{"compound": "ordered Mg0.8Zn0.2O", "space_group": "R-3m", "system": "Au substitutional on Mg (site 2 of 2), 1-in-16 replacement", "method": "vdW-DF-C09", "remark": "doubtful: it includes the strain energy of another functional's geometry", "substitution energy [eV]": 7.72}
{"compound": "PdTeSe", "space_group": "C2/m", "system": "(001) surface plane, 17.3 Å thick film", "method": "SevenNet-l3i5 (machine-learned potential)", "surface energy per unit area [J m-2]": 0.23}
{"compound": "tungstenite (tungsten disulphide)", "space_group": "P63/mmc", "system": "nanosheet, 1L", "method": "r2SCAN+rVV10", "heat of formation [eV per atom]": -0.91}
{"compound": "ordered Hf0.5Zr0.5O2", "space_group": "I-4m2", "system": "(100) surface plane, 8.0 Å thick film", "method": "PBEsol", "IP [eV]": 6.77}
{"compound": "Ni4SiGeO8", "space_group": "F-43m", "method": "r2SCAN", "CBM effective mass [m₀]": 1.03}
{"compound": "CoNiCu", "space_group": "Imm2", "system": "(100) surface plane, 6.1 Å thick film", "method": "PBEsol", "mean density of states in a window of roughly ±0.2 eV centred on EF [states/eV per atom]": 1.267, "spin polarisation in the vicinity of the Fermi level [%]": -75.90, "max. atomic spin moment ms [μB]": 1.867}
{"compound": "TaNbO5", "space_group": "P2/m", "method": "PBE", "calculated Eg [eV]": 2.50}
{"compound": "ordered Hf0.25Ti0.75O2", "space_group": "C222", "system": "Cl substitutional on O (site 2 of 3), 1-in-24 replacement", "method": "r2SCAN", "remark": "doubtful", "total spin magnetic moment of the cell [μB]": 0.481, "max. atomic spin moment ms [μB]": 0.103}
{"compound": "NaReO4", "space_group": "I41/a", "system": "(001) surface, 5.8 Å film", "method": "PET-OMAD-S (machine-learned potential)", "surface energy per unit area [J m-2]": 0.18}
{"compound": "SrPbZrTiO6", "space_group": "I-4", "system": "(100) surface, 5.7 Å film", "method": "r2SCAN", "IP [eV]": 5.04}
{"compound": "SnGe", "space_group": "Fmmm", "system": "(100) surface, 11.0 Å film", "method": "MS2", "remark": "doubtful: it includes the strain energy of another functional's geometry", "surface energy per unit area [J m-2]": 0.60}
{"compound": "ordered In0.25Ga0.75P", "space_group": "P3m1", "system": "(11-20) surface plane, 7.9 Å thick film", "method": "SevenNet-0 (machine-learned potential)", "surface energy per unit area [J m-2]": 0.55}
{"compound": "TiNbCN", "space_group": "R3m", "method": "r2SCAN", "heat of formation [eV per atom]": -1.25}
{"compound": "Cd2ZnS2Se", "space_group": "P3m1", "method": "PBE", "a-axis lattice constant [Å]": 4.122, "unit-cell parameter c [Å]": 10.23, "mass density [g cm⁻³]": 4.781, "average nearest-neighbor distance [Å]": 2.506, "minimum interatomic distance [Å]": 2.470}
{"compound": "Ta2TiC3", "space_group": "I4/mmm", "system": "(110) surface, 8.8 Å film", "method": "LDA", "remark": "doubtful: it includes the strain energy of another functional's geometry", "surface energy per unit area [J m-2]": 1.93}
{"compound": "GaP", "space_group": "I-4m2", "system": "neutral Ga vacancy, under +1.2% of biaxial strain in the (001) plane, 32-atom cell", "method": "PBE", "remark": "doubtful: the moment doesn't fit the electron count, so bands are partly filled on this k-mesh", "total spin magnetic moment of the cell [μB]": 1.837, "max. atomic spin moment ms [μB]": 0.157}
{"compound": "In3Al3AsSb5", "space_group": "Pm", "system": "neutral In antisite on the Sb site (site 2 of 5), 24-atom cell, chemical potentials of the pure elements", "method": "PET-OMAD-S (machine-learned potential)", "E_f [eV]": 1.40}
{"compound": "W3Ni", "space_group": "Pm-3m", "system": "(111) surface plane, 11.2 Å thick film", "method": "optB88-vdW", "mean density of states in a window of roughly ±0.2 eV centred on EF [states/eV per atom]": 0.953}
{"compound": "ordered MgS0.5Se0.5", "space_group": "R-3m", "system": "(11-20) surface plane, 9.4 Å thick film", "method": "HSE03", "IP [eV]": 5.30}
{"compound": "ordered PtS1.4Se0.6", "space_group": "P3m1", "method": "PBE", "remark": "doubtful: it includes the strain energy of another functional's geometry", "heat of formation [eV per atom]": -0.39}
{"compound": "hcp gold", "method": "EAM (force field)", "average volume per atom [Å^3/atom]": 16.8, "experiment": "volume 17.77 Å³/atom (diffraction)"}
{"compound": "fluorite-type cobalt disilicide", "system": "Ge substitutional on Si, 1-in-16 replacement", "method": "PBE", "mean density of states in a window of roughly ±0.4 eV centred on EF [states/eV per atom]": 0.351}
{"compound": "Cd3S2Se", "space_group": "Imm2", "method": "PBEsol", "average volume per atom [Å^3/atom]": 25.9}
{"compound": "MgZnSiO4", "space_group": "Imma", "system": "B substitutional on Si, 1-in-8 replacement", "method": "r2SCAN+rVV10", "total spin magnetic moment of the cell [μB]": 1, "max. atomic spin moment ms [μB]": 0.101}
{"compound": "ScRuGe", "space_group": "P-62m", "method": "LDA", "average volume per atom [Å^3/atom]": 15.4}
{"compound": "YInAlGaO6", "space_group": "R3", "method": "PBE", "remark": "doubtful: it includes the strain energy of another functional's geometry", "ΔE_mix vs. R3 YInGa2O6 and R3 YInAl2O6 [meV/atom]": -2.664}
{"compound": "CoAg", "space_group": "P-6m2", "method": "LDA", "remark": "without LO-TO splitting", "highest Γ-point phonon frequency [1/cm]": 245}
{"compound": "InBP2", "space_group": "R3m", "system": "(11-20) surface, 7.3 Å film", "method": "r2SCAN+SOC", "CBM depth below vacuum [eV]": 4.42}
{"compound": "LiAlO2", "space_group": "P41212", "method": "HSE06@PBE", "calculated maximum bandgap in the neighbourhood of the Fermi energy [eV]": 6.428, "calculated gap between the highest occupied and lowest unoccupied levels [eV]": 6.428}
{"compound": "orthorhombic tridymite (SiO2)", "space_group": "C2221", "system": "(110) surface, 4.4 Å film", "method": "revPBE+D3(BJ)", "surface energy per unit area [J m-2]": 0.87, "experiment": "SiO2 (phase not stated): mean surface energy 0.2577 J/m² (powder, filler surface in air, sum of dispersion and polar components, gravimetric wetting measurement)"}
{"compound": "MnP-type NiSi", "space_group": "Pnma", "system": "(001) surface, 11.2 Å film", "method": "PBE", "work function [eV]": 4.46, "experiment": "NiSi (Pnma): work function 4.82 eV"}
{"compound": "TaWSe2Te2", "space_group": "P3m1", "system": "N substitutional on Se (next to 3 W), +2% equibiaxial strain parallel to (0001), N doping level 25%", "method": "LDA", "mean density of states in a window of roughly ±0.4 eV centred on EF [states/eV per atom]": 0.461}